DFT results

cubic BiSnIn in F-43m, Tl_{In}, 1 in 8
functional: PET-OMat-S (machine-learned potential)
energy of substitution: -0.1 eV

Hg6TeSSe4 in Cm
functional: SOGGA
average volume per atom: 29 Å^3/atom

tetragonal Nb2S in P4/nmm, (1 0 0) surface plane, 5.0 Å film
functional: LDA
remark: doubtful: it includes the strain energy of another functional's geometry
surface energy: 2.1 J/m2

cubic Cu2Ti3O in P4_132, (0 0 1) surface plane, 6.6 Å film
functional: PBEsol
surface energy: 2.3 J/m2

ZnMoO4 in P2/c, Sb substituting for Mo, 1 in 4
functional: rVV10
calculated maximum gap around the Fermi energy: 2.171 eV
calculated E_LUMO − E_HOMO: 0.000 eV
measured: ZnMoO4 (P2/c): optical gap 3.17 eV (at an unstated temperature, by optical absorption, on a powder of microcrystals)

rhombohedral BiCd2AcO6 in R3
functional: RS-DDH
remark: doubtful
calculated maximum gap around the Fermi energy: 2.584 eV

tetragonal MnLiSb in P4/nmm, Sn_{Sb}, 1 in 8
functional: r²SCAN
energy of substitution: 1.5 eV

Pb3S2I2, (110) thin film, about 12 Å thick (on the ordered crystal's own axes), with Sr for the outermost Pb
functional: HSEsol
calculated band-gap energy: 2.4 eV

Ba2Au4AgSi3 in P-4m2, neutral Ba vacancy, 30-atom cell, from the pure elements
functional: TM
remark: doubtful: it includes the strain energy of another functional's geometry
defect formation energy: 4.2 eV

CaY2Rh9 in C2/m, neutral C interstitial, 36-atom cell
functional: r²SCAN
max. displacement of host atoms: 0.601 Å

γ-dinickel orthosilicate, C_{O}, 12.5% C
functional: PBEsol+U+SOC
total magnetic moment per cell: 5.984 Bohr magnetons
maximum local spin moment: 1.755 Bohr magnetons
highest atom-resolved orbital moment m_L in absolute value: 0.189 Bohr magnetons

trigonal HgAuLi3Hf in P3m1
functional: MACE-MPA-0 (machine-learned potential)
isotropic shear modulus μ (Hill approximation): 14.00 GPa
VRH Young's modulus: 37.49 GPa
largest normal-mode wavenumber at the simulation cell's Brillouin-zone center: 346.7 cm⁻¹
Poisson's ratio ν_H in the Hill approximation: 0.339
aggregate compressional wave velocity V_P: 2.538 km s⁻¹
aggregate shear-wave velocity V_S: 1.253 km s⁻¹

tetragonal SnMg2SiP4 in I-4, (1 0 0) surface plane, 14.5 Å film
functional: r²SCAN
valence band maximum below the vacuum level: 5.1 eV

tetragonal Sc5CSe4 in I4/m, V_{Sc}^0 (6-fold site), 30-atom cell
functional: r²SCAN+rVV10
DOS within ~0.4 eV of E_F: 0.421 states/eV per atom

orthorhombic VTi3S8 in Immm
functional: MS-PBEl
remark: doubtful: it includes the strain energy of another functional's geometry
formation energy per atom: -1.0 eV per atom

cubic ZnCuLaMg in F-43m
functional: PET-MAD-S 1.6 (machine-learned potential)
lowest zone-center optical phonon frequency (negative if imaginary): 75.57 cm⁻¹

tetragonal Zr4Mg5 in I4/mmm, (1 0 1) surface plane, 7.6 Å film
functional: SevenNet-l3i5 (machine-learned potential)
surface energy: 1.0 J/m2

monoclinic TiHf7C8 in C2/m, Sc_{Hf} (site 4 of 4), 14.3% Sc
functional: r²SCAN+SOC
DOS within ~0.4 eV of E_F: 0.193 states/eV per atom

hexagonal InLaSr in P6_3/mmc, In_{Sr}^0, 36-atom cell, from the pure elements
functional: HSE06
remark: doubtful: it includes the strain energy of another functional's geometry
defect formation energy: -0.2 eV

BaSrTe2 in R-3m, neutral Cu interstitial, 28-atom cell, from the pure elements
functional: PBEsol
remark: doubtful
defect formation energy: 1.3 eV

ScMnAlS4 in Imma
functional: r²SCAN
cell parameter a: 7.291 Å
b lattice parameter: 7.367 Å
unit-cell parameter c: 10.39 Å

trigonal FeCsS2O8 in P-3, N_{O} (2-fold site), 4.17% N
functional: HSE06
remark: not the ground state
calculated maximum gap around the Fermi energy: 2.607 eV
calculated E_LUMO − E_HOMO: 2.607 eV
total magnetic moment per cell: 14 Bohr magnetons
maximum local spin moment: 4.297 Bohr magnetons

triclinic Bi3Sc2SbTe9 in P1, Te_{Sc}^0 (site 2 of 2), 30-atom cell
functional: SCAN+rVV10
calculated E_LUMO − E_HOMO: 0.000 eV

beta1-AlCu3 in Fm-3m, Cr_{Al}, 1 in 8
functional: r²SCAN+rVV10
DOS within ~0.4 eV of E_F: 0.264 states/eV per atom
spin polarisation in the vicinity of the Fermi level: -1.00 %
total magnetic moment per cell: 4.017 Bohr magnetons
maximum local spin moment: 3.518 Bohr magnetons